Computed values

Calculations on Na2HOCl [P21/m] with DFT (r2SCAN) yield a maximum zone-centre vibrational frequency of the computational cell of 3779 cm^-1.
With M06-SX, we obtain for Si<sub>7</sub>C [P-4m2, No. 115] (biaxial ε<sub>∥</sub> = +0.5%, (001) plane) (remark: doubtful) a computed energy gap of 0.24 eV.
Calculations on MgRuIrSn [Imm2, No. 44] with PBEsol+DMFT yield a maximum long-time d-shell magnetic moment in the paramagnetic phase of 0.057 Bohr magnetons, a max. instantaneous d moment of 1.361 Bohr magnetons and a quasiparticle mass enhancement of 1.115.
With PET-OMat-S (machine-learned potential), we obtain for In<sub>5</sub>GaP<sub>5</sub>As [P3m1, No. 156] (biaxial ε<sub>∥</sub> = +2%, (11-20) plane) a mean atomic volume of 26.8 A^3/atom.
Calculations on PbCd<sub>4</sub>SeTe<sub>4</sub> [I4/mmm, No. 139] (cell parameters taken from PbSn<sub>4</sub>SeTe<sub>4</sub>) with DFT (r2SCAN) yield a mean density of states in a window of roughly ±0.2 eV centred on E<sub>F</sub> of 0.342 states/eV per atom.
With r2SCAN+SOC, we obtain for VTa<sub>2</sub>NbC<sub>4</sub> [Cmmm, No. 65] a mean density of states in a window of roughly ±0.2 eV centred on E<sub>F</sub> of 0.381 states/eV per atom.
With DFT (LDA), we obtain for AgAuTe<sub>2</sub> [P3m1, No. 156] a mean atomic volume of 28.5 A^3/atom.
With PET-OMAD-S (machine-learned potential), we obtain for RbCl<sub>2</sub> [C2/m, No. 12] a mean atomic volume of 34.4 A^3/atom.
With PET-OMAD-S (machine-learned potential), we obtain for MoAs2 [C2/m] (at 5 GPa) a mean atomic volume of 16.0 A^3/atom. Experimentally, MoAs2 (C2) at ambient pressure has a volume of 16.77 Å³/atom (diffraction).
Calculations on MgLa<sub>3</sub>O [Pm-3m, No. 221] with DFT (r2SCAN) yield an enthalpy of formation of -1.32 eV per atom.
Calculations on Ta<sub>2</sub>Ti<sub>3</sub>Ir [R-3m, No. 166] with HISS yield a mean atomic volume of 16.5 A^3/atom.
With hybrid DFT (HSE06), we obtain for CdHg5S2Se4 [P1] a computed energy gap of 0.27 eV.
Calculations on Ti<sub>4</sub>CN<sub>2</sub> [I4/mmm, No. 139] with DFT (r2SCAN) yield a ρ of 4.994 g/cm3, an average nearest-neighbour interatomic distance of 2.078 Å, a lattice parameter a of 4.234 Å, a cell length c of 8.587 Å and an avg. 1NN shell distance (Ti site) of 2.115 Å.
Calculations on Ba<sub>2</sub>SrCaSe<sub>4</sub> [Cmmm, No. 65] with LDA (VWN) (remark: doubtful: it includes the strain energy of another functional's geometry) yield an energy of mixing ΔE<sub>mix</sub> (reference states: Ba<sub>3</sub>CaSe<sub>4</sub> and Sr<sub>3</sub>CaSe<sub>4</sub>, both in space group Cmmm) of 35.36 meV/atom.
Calculations on AgZr<sub>2</sub>Al [P4/mmm, No. 123] with BEEF-vdW yield an enthalpy of formation of -0.26 eV per atom.
With DFT (r2SCAN), we obtain for MgInGaTe2S2 [P1] an enthalpy of formation of -0.82 eV per atom.